C3Se2Cl4 in #11 | r2SCAN+rVV10 | net magnetic moment μ 0.00 μ_B/atom
LiMgAlF6 in #163 | r2SCAN meta-GGA | heat of formation -3.72 eV/atom
MnNi4Pt in Amm2, element: H | r2SCAN meta-GGA | computed band gap after filling with hydrogen 0.00 eV
HfSeS in R3m | r2SCAN meta-GGA | net magnetic moment μ 0.00 μ_B/atom
PbMn2O4 in #20 | r2SCAN+U+rVV10 | max. atomic moment 3.25 μB | saturation magnetic polarisation Js 0.00 T | energy advantage of parallel spin alignment over the best alternative arrangement -23.9 meV per magnetic atom
Li4PdPt2O8 in C2/m | r2SCAN meta-GGA | heat of formation -1.26 eV/atom
W9Ir9B2 in #44 | DFT (PBE) | mass per unit volume 19.73 g/cc | crystal binding energy relative to isolated atoms 7.97 eV/atom | Fermi-level density of states 0.49 per eV per atom
FeCl2 in #194 | r2SCAN+rVV10 | max. atomic moment 3.55 μB | saturation magnetic polarisation Js 0.00 T | energy advantage of parallel spin alignment over the best alternative arrangement -2 meV per magnetic atom [experiment: FeCl2 (R-3m): ordered moment 4.2 μB (for Fe, 4.2 K); FeCl2 (phase not stated): saturation magnetisation 0.758 T (single crystal, along c, 1.3 K, field-induced saturation of a metamagnet)]
Li5NiN3 in Cm | r2SCAN meta-GGA | net magnetic moment μ 0.00 μ_B/atom
BeCoSiO4 in #24 | r2SCAN meta-GGA | heat of formation -2.40 eV/atom
stannite Cu2ZnSiTe4 in I-42m | r2SCAN meta-GGA | net magnetic moment μ 0.00 μ_B/atom
YbOI in P4/nmm | the Hubbard-I limit (on PBEsol, with multiplets scaled to measurement) | energy to transfer an electron from the filled bands into the 4f shell 3.2 eV | lanthanide valence in the Hubbard-I approximation 3
NiBe2 in #227 | r2SCAN meta-GGA | V/N 8.3 A^3/atom
YGaTe2 in #166 | HSE06 hybrid DFT | computed energy gap 0.24 eV
SnOsSe in #31, no spin | r2SCAN meta-GGA | computed direct band gap 0.61 eV
Cs2AgFeBr6 in #225 | r2SCAN+U | computed direct band gap 0.83 eV
K3Mo6O16 in #51 | r2SCAN meta-GGA (remark: the magnetic order is undecided) | net magnetic moment μ 0.00 μ_B/atom
FePdF5 in #2 | r2SCAN meta-GGA | mass per unit volume 4.78 g/cc | crystal binding energy relative to isolated atoms 3.95 eV/atom
Fe3Pt in Pm-3n, no spin | DFT (PBE) | mass per unit volume 12.60 g/cc | crystal binding energy relative to isolated atoms 4.73 eV/atom | Fermi-level density of states 2.52 per eV per atom
SOCl2 in #5 | r2SCAN+D4 | net magnetic moment μ 0.00 μ_B/atom
DyO(OH) in #113 | HSE06 hybrid DFT (remark: 4f levels left out) | computed energy gap 6.73 eV
ordered LaTe0.5S1.5 in #28 | r2SCAN+rVV10 | heat of formation -2.04 eV/atom
LiClO4 in Pnma | r2SCAN meta-GGA | V/N 11.8 A^3/atom [experiment: volume 12.05 Å³/atom (diffraction)]
TeI2 in #14, start: r²SCAN | GW (G₀W₀@r2SCAN) | computed energy gap 1.36 eV
CsAuO in #63 | r2SCAN meta-GGA | mass per unit volume 6.23 g/cc | crystal binding energy relative to isolated atoms 3.23 eV/atom [experiment: CsAuO (tetragonal, KAgO type, I-4): density 7.21 g/cm³ (X-ray)]
K7Co8O16 in P4mm | r2SCAN+U (remark: the magnetic order is undecided) | max. atomic moment 2.65 μB | saturation magnetic polarisation Js 0.01 T | absolute DOS spin polarization at EF 8 %
Ta3IrB4 in Pmmm | DFT (PBE) | heat of formation -0.69 eV/atom
Rb2AgBr3 in Pnma | HSEsol | net magnetic moment μ 0.00 μ_B/atom
BaLaRh in #164 | DFT (PBE) | V/N 40.3 A^3/atom
α-Ca2SiO4 in #164 | r2SCAN meta-GGA | computed energy gap 4.99 eV
CrTiN2 in #141 | r2SCAN meta-GGA | max. atomic moment 2.28 μB | saturation magnetic polarisation Js 0.71 T | absolute DOS spin polarization at EF 21 % | energy advantage of parallel spin alignment over the best alternative arrangement 61 meV per magnetic atom
BaMoO3 in Fm-3m | r2SCAN+U | max. atomic moment 1.63 μB | saturation magnetic polarisation Js 0.17 T | energy advantage of parallel spin alignment over the best alternative arrangement 16 meV per magnetic atom